Simulation summary

* zinc-blende InAs in F-43m, -1% uniaxial strain along [001]: DFT-PBEsol calculated band gap 0.00 eV [lab value: unstrained InAs (F-43m): band gap 0.35 eV (298 K)]
* monoclinic Pd4GeSi3 in Pm: PET-OMat-S (machine-learned potential) energy of formation -0.50 eV per atom
* trigonal Ru2PtNi in P3m1: PET-OMat-S (machine-learned potential) lowest optical phonon at the zone centre (negative if imaginary) 71.53 cm⁻¹
* rhombohedral NiAgCu2 in R-3m: DFT-PBEsol lattice constant a 2.625 Å, lattice constant c 25.24 Å, density 9.716 g/cm³, mean distance to the nearest neighbour 2.505 Å
* PtAs2 in Pa-3: WC (remark: without LO-TO splitting) top optical phonon 285 cm⁻¹
* cubic SbO2 (antimony dioxide) in Fm-3m, under 16 GPa: LAK volume 11.3 Å³ per atom [lab value: SbO2 (Pna21) at ambient pressure: volume 12.83 Å³/atom (diffraction)]
* CoNi2Pd in P3m1, on the lattice of CoNi2Cu: DFT-PBEsol calculated band gap 0.00 eV
* hexagonal SnGe in P6_3mc: SevenNet-l3i5 (machine-learned potential) bulk modulus 56 GPa
* Ti2HfCN2 in P3m1: DFT (r2SCAN) density of states within about 0.2 eV of the Fermi level 0.343 states/eV per atom
* rhombohedral KLiTa2O6 in R3, under 3 GPa: DFT-PBE mean electron mass 1.09 electron masses
* GaGe in P63/mmc, on the lattice of SnGe: DFT-PBE mean distance to the nearest neighbour 2.930 Å, mean distance from the Ga site to its 6 nearest neighbours 2.930 Å
* monoclinic GeSi2O6 in C2, uniaxial strain ∥ [001]: -1%: PET-OMAD-S (machine-learned potential) lowest optical phonon at the zone centre (negative if imaginary) 120.2 cm⁻¹